Computed values

According to PET-MAD-S 1.6 (machine-learned potential), orthorhombic silicon(IV) oxide (Ima2, orthorhombic) (biaxially strained by -0.8% in the (001) plane) has a strain-induced change in total energy of 0.809 meV atom⁻¹ and an avg. in-plane stress (+ = tension) of -0.929 GPa.
At the PBEsol level, CdZnSn2O6 (R3) shows an average volume per atom of 12 Å³ per atom.
According to HSE06, trigonal magnesium zinc oxide Mg2ZnO3 (P3m1, trigonal) (ordered, space group P3m1, 33% unlike pairs) has a calculated band gap E_g of 3.7 eV.
At the CHGNet 0.3.0 (machine-learned potential) level, tetragonal mercury(II) telluride (I-4m2, tetragonal) shows an average volume per atom of 37 Å³ per atom. In the lab, HgTe (F-43m) shows a volume of 34.01 Å³/atom (diffraction).
At the PET-MAD-S 1.6 (machine-learned potential) level, orthorhombic Ag-Al compound AgAl (Pmmn, orthorhombic) (biaxially strained by +1.2% in the (010) plane) (remark: without LO-TO splitting) shows a maximum zone-center phonon frequency (no LO-TO splitting) of 264 1/cm.
According to PBEsol, orthorhombic Co-Pd-In-Bi compound Co3Pd3In2Bi2 (Pmm2, orthorhombic) has a volumetric mass density of 10.73 g/cm3, an average distance from each atom to its closest neighbor of 2.528 Å, a lattice parameter a of 4.386 Å, a b of 5.299 Å, a c of 7.611 Å and a Pd-site bond length averaged over the 11 nearest neighbours of 2.834 Å.
According to LDA, orthorhombic Ru-Cu-Al compound RuCuAl4 (Cmmm, orthorhombic) (+2% biaxial strain in (100), no Poisson relaxation) has an average distance from each atom to its closest neighbor of 2.571 Å, a shortest center-to-vertex distance in the Cu coordination polyhedron of 2.553 Å and a longest Cu bond length in the first coordination shell of 3.166 Å.
According to vdW-DF-C09, orthorhombic SnGeS2 (Pmn21, orthorhombic) has an average volume per atom of 22 Å³ per atom.
According to Stillinger-Weber (force field), trigonal CdZnSeTe (P3m1, trigonal) (biaxially strained by +1.5% in the (11-20) plane) has an average volume per atom of 29 Å³ per atom.
According to RPBE, 4H-SiC (P63mc) (+0.8% biaxial strain in the (0001) plane) has a calculated band gap E_g of 2.3 eV. In experiments on unstrained SiC (4H, P63mc), the band gap is 3.3 eV (indirect).
According to LDA, monoclinic SnGeSi (C2/m, monoclinic) (biaxially strained by +0.5% in the (001) plane) has an average volume per atom of 24 Å³ per atom.
According to r²SCAN, monoclinic hafnium tungsten molybdenum nitride HfWMo2N4 (C2/m, monoclinic) has an average volume per atom of 10 Å³ per atom.
At the GLLB-SC level, monoclinic LiScAs2O7 (C2, monoclinic) (uniaxially strained by +2.4% along [100]) (remark: doubtful) shows a direction-averaged hole mass m_h (harmonic mean) of 4.436 mₑ.
According to PBE, orthorhombic indium aluminum arsenide InAl3As4 (Amm2, orthorhombic) has a lattice parameter a of 4.132 Å, a b of 8.264 Å, a c of 11.68 Å, a volumetric mass density of 4.126 g/cm3 and an average distance from each atom to its closest neighbor of 2.501 Å.
At the SevenNet-0 (machine-learned potential) level, orthorhombic calcium platinum oxide CaPtO3 (Cmcm, orthorhombic) shows a ΔH_f of -1.6 eV per atom.
At the PBEsol level, tetragonal molybdenum niobium nitride MoNbN2 (P4/mmm, tetragonal) shows a density of electronic states g(E) within roughly 0.2 eV on either side of the Fermi level of 0.587 states/eV per atom.
According to r²SCAN, rhombohedral Mn3AsO4F3 (R3, rhombohedral) has a total magnetic moment per atom of 0.0 μB per atom.
According to PBE+U, Sr3Mn2O5F2 (I4/mmm) has a total magnetic moment per atom of 0.0 μB per atom.
According to WC, C14 ScFe2 (ferromagnetic configuration) has a density of electronic states g(E) within roughly 0.4 eV on either side of the Fermi level of 0.959 states/eV per atom, a spin polarisation of the electronic states near the Fermi level of 3.38 % and a maximum local spin moment of 1.454 μ_B.
At the SevenNet-0 (machine-learned potential) level, monoclinic yttrium scandium gallium nitride Y3Sc2GaN6 (Cm, monoclinic) shows a VRH shear modulus G of 80.74 GPa, a Young's modulus (Voigt–Reuss–Hill average) of 208.1 GPa, a ν_H of 0.289, an aggregate compressional wave velocity V_P of 7.088 km/s, a transverse elastic wave velocity in the polycrystal of 3.862 km/s and a θ_D from the mean sound velocity of 544.8 K.
According to PBEsol, monoclinic Pt3GeO4 (Cm, monoclinic) (remark: doubtful: it includes the strain energy of another functional's geometry) has a ΔH_f of -0.2 eV per atom.
According to PBEsol, Li2TaNbO6 (P4/m) (at 6 GPa) has a relative volume variation of -3.533 %.
According to vdW-DF, orthorhombic silver lithium tantalum oxide AgLiTa2O6 (Cmmm, orthorhombic) (under an applied pressure of 2 GPa) has an average electron effective mass of 0.43 mₑ.
According to GW (G0W0@PBE), cubic barium dichloride (Fm-3m, cubic) (uniaxially strained by -1.5% along [001]) has a calculated band gap E_g of 7.6 eV.